Formula & Space group & experiment & Method & Result \\
\hline
BaO₅PuRb₂ & Immm & - & r2SCAN shifted to the HSE06 gap & long-wavelength refractive index 1.89; electronic dielectric constant 3.56; refractive index at 589 nm 1.93; birefringence Δn at long wavelengths 0.065; birefringence at a wavelength of 589 nm 0.065; Abbe value 26 \\
CeNa₂ScSe₄ & P2/m & - & r2SCAN+rVV10 shifted to the HSE06 gap & long-wavelength refractive index 2.24; electronic dielectric constant 5.00; refractive index at 589 nm 2.34; birefringence Δn at long wavelengths 0.143; birefringence at a wavelength of 589 nm 0.183; threshold energy for direct absorption of 1 per micrometer 2.56 eV \\
HIPbSe & P6₃mc & - & r2SCAN shifted to the HSE06 gap+SOC & long-wavelength refractive index 2.53; electronic dielectric constant 6.41; refractive index at 589 nm 2.87; birefringence Δn at long wavelengths 0.217; birefringence at a wavelength of 589 nm 0.377; threshold energy for direct absorption of 1 per micrometer 2.54 eV \\
Er6CoBr10 & P-1 & - & r2SCAN+rVV10 shifted to the HSE06 gap & long-wavelength refractive index 2.52; electronic dielectric constant 6.35; refractive index at 589 nm 2.44; birefringence Δn at long wavelengths 0.231; birefringence at a wavelength of 589 nm 0.358; threshold energy for direct absorption of 1 per micrometer 0.71 eV \\
NaPPtS₄ & I4/mcm & - & r2SCAN shifted to the HSE06 gap & long-wavelength refractive index 2.25; electronic dielectric constant 5.07; refractive index at 589 nm 2.36; birefringence Δn at long wavelengths 0.497; birefringence at a wavelength of 589 nm 0.602; Abbe value 14 \\
AcB₄O₁₂V₃ & R3 & - & r2SCAN+U shifted to the HSE06 gap & long-wavelength refractive index 1.88; electronic dielectric constant 3.55; refractive index at 589 nm 1.92; birefringence Δn at long wavelengths 0.074; birefringence at a wavelength of 589 nm 0.077; Abbe value 26 \\
Cd₂K₆O₅ & Cm & - & r2SCAN shifted to the HSE06 gap & long-wavelength refractive index 1.78; electronic dielectric constant 3.16; refractive index at 589 nm 1.88; birefringence Δn at long wavelengths 0.129; birefringence at a wavelength of 589 nm 0.199; threshold energy for direct absorption of 1 per micrometer 2.57 eV \\
Y6RuCl10 & P-1 & - & r2SCAN+rVV10 shifted to the HSE06 gap & long-wavelength refractive index 2.55; electronic dielectric constant 6.49; refractive index at 589 nm 2.57; birefringence Δn at long wavelengths 0.222; birefringence at a wavelength of 589 nm 0.295; threshold energy for direct absorption of 1 per micrometer 0.79 eV \\
AgCrF4 & Cmmm & - & r2SCAN+U shifted to the HSE06 gap & long-wavelength refractive index 1.63; electronic dielectric constant 2.65; refractive index at 589 nm 1.65; birefringence Δn at long wavelengths 0.113; birefringence at a wavelength of 589 nm 0.127; Abbe value 33 \\
H₂S & Pbcm & H2S (Pbcm): refractive index 1.633 (film, at 670 nm, 80 K, two-angle laser interferometry) & r2SCAN+rVV10 shifted to the HSE06 gap & long-wavelength refractive index 1.76; electronic dielectric constant 3.09; refractive index at 589 nm 1.79; birefringence Δn at long wavelengths 0.042; birefringence at a wavelength of 589 nm 0.051; Abbe value 32 \\
IPoSc & Pmmn & - & r2SCAN shifted to the HSE06 gap+SOC & long-wavelength refractive index 3.03; electronic dielectric constant 9.18; refractive index at 589 nm 3.35; birefringence Δn at long wavelengths 0.666; birefringence at a wavelength of 589 nm 0.858; threshold energy for direct absorption of 1 per micrometer 1.09 eV \\
Br₅Cs₆H & C2/m & - & r2SCAN+rVV10 shifted to the HSE06 gap & long-wavelength refractive index 1.63; electronic dielectric constant 2.66; refractive index at 589 nm 1.66; birefringence Δn at long wavelengths 0.000; birefringence at a wavelength of 589 nm 0.001; Abbe value 31 \\
S₃SmTm & Pnma & - & r2SCAN shifted to the HSE06 gap & long-wavelength refractive index 2.64; electronic dielectric constant 6.97; refractive index at 589 nm 2.85; birefringence Δn at long wavelengths 0.036; birefringence at a wavelength of 589 nm 0.029; threshold energy for direct absorption of 1 per micrometer 2.02 eV \\
CsSe₃TiTl & C2/m & - & r2SCAN+rVV10 shifted to the HSE06 gap & long-wavelength refractive index 2.37; electronic dielectric constant 5.63; refractive index at 589 nm 2.64; birefringence Δn at long wavelengths 0.290; birefringence at a wavelength of 589 nm 0.326; threshold energy for direct absorption of 1 per micrometer 2.35 eV \\
C₁₄H₂₀CaO₂ & Fdd2 & - & r2SCAN+rVV10 shifted to the HSE06 gap & long-wavelength refractive index 1.69; electronic dielectric constant 2.85; refractive index at 589 nm 1.72; birefringence Δn at long wavelengths 0.072; birefringence at a wavelength of 589 nm 0.080; Abbe value 34 \\
BiNSr₃ & P6₃/mmc & - & r2SCAN shifted to the HSE06 gap+SOC & long-wavelength refractive index 3.08; electronic dielectric constant 9.50; refractive index at 589 nm 3.48; birefringence Δn at long wavelengths 0.212; birefringence at a wavelength of 589 nm 0.164; threshold energy for direct absorption of 1 per micrometer 0.89 eV \\